ordered MoS₀.₅Se₁.₅, nanosheet, uniaxial Δa/a0 = +4% at fixed transverse dimensions, with a the shortest lattice vector / SevenNet-0 (machine-learned potential) (remark: without LO-TO splitting) / highest zone-center phonon: 377 cm⁻¹
BAl₂N₃ (Immm, no. 71) / DFT (PBEsol) (remark: without LO-TO splitting) / highest zone-center phonon: 803 cm⁻¹
CuAu-type In₀.₅Ga₀.₅As / DFT (r2SCAN) (remark: without LO-TO splitting) / highest zone-center phonon: 249 cm⁻¹
Pd₃NiSi₄ (R3, no. 146) / MACE-MPA-0 (machine-learned potential) (remark: without LO-TO splitting) / highest zone-center phonon: 300 cm⁻¹
RbPbBr₃ (rubidium lead bromide) (Pm3̄m, no. 221), pressure: 2 GPa / PW91 (remark: without LO-TO splitting) / highest zone-center phonon: 136 cm⁻¹
MnFe (P4/mmm, no. 123), ε_[001] = +0.8%, uniaxial / MEAM (force field) (remark: without LO-TO splitting) / highest zone-center phonon: 209 cm⁻¹
LaYTi₂O₆ (P4/mmm, no. 123) / SevenNet-0 (machine-learned potential) (remark: without LO-TO splitting) / highest zone-center phonon: 664 cm⁻¹
MgMoO₄ (magnesium molybdate) (Cmcm, no. 63) / SevenNet-0 (machine-learned potential) (remark: without LO-TO splitting) / highest zone-center phonon: 909 cm⁻¹
CaPbZr₂O₆ (P4/mmm, no. 123) / DFT (r2SCAN) (remark: without LO-TO splitting) / highest zone-center phonon: 792 cm⁻¹
SnSSe (P63mc), -0.75% biaxial strain in the (0001) plane / PBE+D3(BJ) (remark: without LO-TO splitting) / highest zone-center phonon: 323 cm⁻¹
ordered Ge₀.₁₂₅Si₀.₈₇₅ (Amm2, no. 38), pressure: 3 GPa / GFN1-xTB (tight binding) (remark: without LO-TO splitting) / highest zone-center phonon: 469 cm⁻¹
ordered Si₀.₅Ge₀.₅ (R3̄m, no. 166), -1% isotropic strain within the (0001) plane / DFT (PBE) (remark: without LO-TO splitting) / highest zone-center phonon: 480 cm⁻¹; vs measured: Si0.5Ge0.5 (diamond-type random alloy, Fd-3m): highest zone-centre phonon 490 cm⁻¹ (film, 300 K, Raman scattering)
LiHS (lithium hydrosulfide) (Pmc2₁, no. 26), ε_[010] = -2%, uniaxial / DFT (PBEsol) (remark: without LO-TO splitting) / highest zone-center phonon: 2570 cm⁻¹
La4Y2O9 (R3), +1% biaxial strain in the (0001) plane / DFT (PBEsol) (remark: without LO-TO splitting) / highest zone-center phonon: 532 cm⁻¹
KLaTi2O6 (Pmm2) / DFT (PBE) (remark: without LO-TO splitting) / highest zone-center phonon: 708 cm⁻¹
CuAu-ordered In₀.₅Ga₀.₅Sb (P4̄m2, no. 115), ε_[100] = -0.8%, uniaxial / PET-OMat-S (machine-learned potential) (remark: without LO-TO splitting) / highest zone-center phonon: 193 cm⁻¹
fluorite-type LaH2 (Fm-3m), +1.5% uniaxial strain along [001] / PBE+D3(BJ) (remark: without LO-TO splitting) / highest zone-center phonon: 967 cm⁻¹
Heusler FeCo₂In (Fm3̄m, no. 225), pressure: 9 GPa / DFT (PBEsol) (remark: without LO-TO splitting) / highest zone-center phonon: 266 cm⁻¹
WRh (P4/mmm, no. 123) / RPBE (remark: without LO-TO splitting) / highest zone-center phonon: 178 cm⁻¹
ordered Hf₀.₅Zr₀.₅O₂ (I4̄m2, no. 119) / DFT (PBE) (remark: without LO-TO splitting) / highest zone-center phonon: 617 cm⁻¹
Ru₁₁Ni (P6̄m2, no. 187) / GFN1-xTB (tight binding) (remark: without LO-TO splitting) / highest zone-center phonon: 219 cm⁻¹
TaNb₂C₃ (P6̄m2, no. 187) / DFT (PBE) (remark: without LO-TO splitting) / highest zone-center phonon: 628 cm⁻¹
Cu₂Ni₃SbO₈ (R3̄m, no. 166) / CHGNet 0.3.0 (machine-learned potential) (remark: without LO-TO splitting) / highest zone-center phonon: 502 cm⁻¹
ordered Mg₀.₅Cd₀.₂₅Zn₀.₂₅O (Pm, no. 6) / DFT (r2SCAN) (remark: without LO-TO splitting) / highest zone-center phonon: 596 cm⁻¹
ordered VSn₀.₅Si₀.₅H (Pmm2, no. 25) / PET-OMat-S (machine-learned potential) (remark: without LO-TO splitting) / highest zone-center phonon: 1497 cm⁻¹
Si₂CGe (P4̄m2, no. 115), -1% isotropic strain within the (001) plane / DFT (PBE) (remark: without LO-TO splitting) / highest zone-center phonon: 621 cm⁻¹
Cs₂SeBr₆ (cesium hexabromoselenate) (Fm3̄m, no. 225), ε_[111] = -2.4%, uniaxial / DFT (PBEsol) (remark: without LO-TO splitting) / highest zone-center phonon: 220 cm⁻¹
Ga₂Al₅As₅Sb₂ (R3m, no. 160) / DFT (PBEsol) (remark: without LO-TO splitting) / highest zone-center phonon: 369 cm⁻¹
rock-salt silicon carbide / PET-OMat-S (machine-learned potential) (remark: without LO-TO splitting) / highest zone-center phonon: 416 cm⁻¹; vs measured: SiC (3-layer polytype, F-43m): highest zone-centre phonon 795 cm⁻¹ (Raman)
YOCl (yttrium oxychloride) (P4/nmm, no. 129), same cell size and shape as CeOCl / DFT (PBE) (remark: without LO-TO splitting) / highest zone-center phonon: 450 cm⁻¹
Cd₃CTe (Pmmm, no. 47) / MACE-MPA-0 (machine-learned potential) (remark: doubtful: it relaxed to a cell whose proportions differ from the given one's by over 8%; without LO-TO splitting) / highest zone-center phonon: 483 cm⁻¹
BaAlSiH (P3m1) / PET-OMat-S (machine-learned potential) (remark: without LO-TO splitting) / highest zone-center phonon: 1258 cm⁻¹